Simulation summary

Task: estimate the r2SCAN meta-GGA result for the (102) facet of tetragonal ZnIn2SnP4 (space group I-42m, tetragonal).
Answer: surface energy γ 0.78 J/m2

Task: estimate the r2SCAN meta-GGA result for the (112) facet of tetragonal MnNi3 (space group I4/mmm, tetragonal).
Answer: surface energy γ 2.35 J/m2

Q: What does r2SCAN meta-GGA give for rhombohedral CaIrF6 (space group R-3, rhombohedral)?
A: The compression modulus is 15 GPa.

Q: What does r2SCAN meta-GGA give for the (001) facet of monoclinic Ni4Pt5 (space group C2/m, monoclinic)?
A: The surface energy γ is 2.13 J/m2.

Q: What does revTPSS give for orthorhombic LaMnSi2 (space group Cmcm, orthorhombic) (remark: the magnetic order is undecided)?
A: The largest atomic magnetic moment is 1.92 μ_B, the volume magnetization μ0M is 0.31 T, the absolute spin polarisation at the Fermi level is 8 % and the E(lowest non-FM order) − E(FM) is 1 meV per magnetic atom.
In experiments on it, the ordered moment is 2.07 μB (for Mn, 2 K, neutron powder diffraction) and the saturation moment per atom is 0.45 μB (powder, 4.2 K, magnetisation extrapolated to infinite field).

Q: What does r²SCAN+DMFT at 600 K with a fixed double counting give for tetragonal Ta4Fe4Si7 (space group I4/mmm, tetragonal)?
A: The magnetic-ion contribution to the states at the poorer edge of the DMFT gap (0 if there is no gap or a wide band sets it) is 0.00 %.

Q: What does r2SCAN meta-GGA give for cubic Mn3GaC (space group Pm-3m, cubic)?
A: The V/N is 12.6 Å³/atom.
Measurements on Mn3GaC (Pm-3m) find a volume of 11.83 Å³/atom (diffraction).

Task: estimate the r2SCAN meta-GGA result for Na2BaSi2O6 (space group P21).
Answer: V/N 14.1 Å³/atom
Experiment gives it a volume of 14.02 Å³/atom (diffraction).

Q: What does r2SCAN meta-GGA give for tetragonal CrRh4 (space group I4/m, tetragonal)?
A: The magnetization M is 0.35 μB/atom.

Q: What does derived from G₀W₀@HSE06 give for trigonal Cd5Se4S (space group P3m1, trigonal)?
A: The Eg(G0W0) − Eg(HSE06) is 0.49 eV.

Task: estimate the r²SCAN+rVV10 result for the (201) facet of tetragonal Gd2Rh2Hg (space group P4/mbm, tetragonal).
Answer: workfunction 3.38 eV

Task: estimate the the RPA on formation and cohesion (on r²SCAN's orbitals) result for C15b MgCu4Sn.
Answer: RPA atomization energy per atom 3.12 eV/atom